SiH<sub>2</sub>Cl<sub>2</sub> at 160 °C | B3LYP-D3(BJ) saddle energies with OrbMol vibrations in transition-state theory | log10 selectivity towards oxide -5.57
Ac6O8(O2) [P-1] | r²SCAN | calculated bandgap 3.61 eV
chromium oxide bromide [Pmmn] | r2SCAN+rVV10 | volume 17.3 A^3/atom [lab value: volume 17.40 Å³/atom (diffraction)]
Ir<sub>5</sub>In<sub>2</sub>GeB<sub>2</sub> [P4/mbm] | r²SCAN | magnetization M 0.00 μB/atom
Cs2Pt3CdTl4 [P63/mmc] | r²SCAN | magnetization M 0.00 μB/atom
ThV<sub>2</sub>Al<sub>20</sub> [Fd-3m] | r²SCAN | formation enthalpy -0.22 eV atom⁻¹
LaRuPO [P4/nmm] | GGA-PBE | density ρ 6.78 g/cm3 | energy relative to the most stable decomposition products -103 meV atom⁻¹ | cohesive energy per atom 6.46 eV atom⁻¹ | Fermi-level density of states 0.33 per eV per atom
antiperovskite La<sub>3</sub>InN [Pm-3m] | GGA-PBE | formation enthalpy -0.87 eV atom⁻¹
BiSb<sub>3</sub>Se<sub>6</sub> [Pmc2<sub>1</sub>], H at an interstitial site | the study of a defect (r2SCAN+rVV10, against HSE06's band edges) | E<sub>f</sub>(defect) at E<sub>F</sub> = (E<sub>V</sub> + E<sub>C</sub>)/2 for the most favorable chemical potentials 0.98 eV
KBaScSi<sub>2</sub>O<sub>7</sub> [P2<sub>1</sub>/m] | r²SCAN | volume 13.9 A^3/atom
TlScF<sub>4</sub> [C2/c] | DD-r2SCANH with spin-orbit coupling | minimum direct energy gap less the fundamental gap with the dielectric-dependent hybrid DD-r²SCANH 0.14 eV
NaHgCl3 [Pnma] | HSE06+D3 | calculated bandgap 4.03 eV